[r²SCAN] Zn₃P₂O₈ (P-1), uniaxially strained by -2.25% along [010]: volume = 11.1 Å³/atom; vs measured: unstrained Zn3P2O8 (C2/c): volume 12.80 Å³/atom (diffraction)